DFT results

[HSE06] CdCN2 in R-3m, rhombohedral, +1.6% equibiaxial strain in (11-20): volume = 13.6 Å³/atom; vs experiment: unstrained CdCN2 (R-3m): volume 13.10 Å³/atom (diffraction)
[MACE-MPA-0 (machine-learned potential)] HfRh3B in Pm-3m, cubic: volume = 13.9 Å³/atom